First-principles data

HSE06@PBE gives GeSiO4 in P-3m1 a theoretical band gap of 5.91 eV. LAK gives Sn in P4/nmm (+1% uniaxial strain along [001]) (remark: doubtful: it relaxed to a cell whose proportions differ from the given one's by over 8%) a theoretical band gap of 0.00 eV. In experiments on unstrained Sn (α (gray tin), Fd-3m), the band gap is 0.0 eV (zero-gap). LDA gives ordered Hf$_{0.5}$Ti$_{0.5}$NbC$_{2}$ in C2/m (-0.5% biaxial strain in the (100) plane) a volume of 10.8 Å³ per atom. SevenNet-0 (machine-learned potential) gives CaNSbZn$_{2}$ in Pmmm (at 3 GPa) (remark: doubtful: it relaxed to a cell whose proportions differ from the given one's by over 8%) a volume of 17.6 Å³ per atom. PBE+D3(BJ) predicts that Sb in Cmce (at 2 GPa) has a volume of 28.0 Å³ per atom. In experiments on Sb (R-3m) at ambient pressure, the volume is 30.14 Å³/atom (diffraction). GGA-PBE predicts that B$_{2}$FeMo$_{2}$ in P4/mbm (+1% uniaxial strain along [100]) has a theoretical band gap of 0.00 eV. GGA-PBEsol predicts that Lu2YSc3O9 in P3m1 (+1.5% biaxial strain in the (0001) plane) has a volume of 12.0 Å³ per atom. LDA gives a sheet of FeRhO4 (on the lattice of FeCoO4) a magnetic moment of 0.46 μB per atom. GFN1-xTB (tight binding) gives osbornite (NTi) (-2% uniaxial strain along [001]) a volume of 9.1 Å³ per atom. When unstrained NTi (Fm-3m) is measured, the volume is 9.49 Å³/atom (diffraction). PET-MAD-S 1.6 (machine-learned potential) predicts that C$_{3}$Ge$_{2}$Si$_{4}$Sn in R3m has a bulk modulus of 122 GPa. GLLB-SC predicts that cubic SrTiO3 in Pm-3m (+2% biaxial strain in the (110) plane) has a theoretical band gap of 3.65 eV. In experiments on unstrained SrTiO3 (perovskite, Pm-3m), the band gap is 3.3 eV. EAM (force field) gives Fe2CoNi in P2/m (+2% uniaxial strain along [010]) an energy relative to the unstrained cell of 1.960 meV/atom and a uniaxial stress, positive in tension of 2.836 GPa.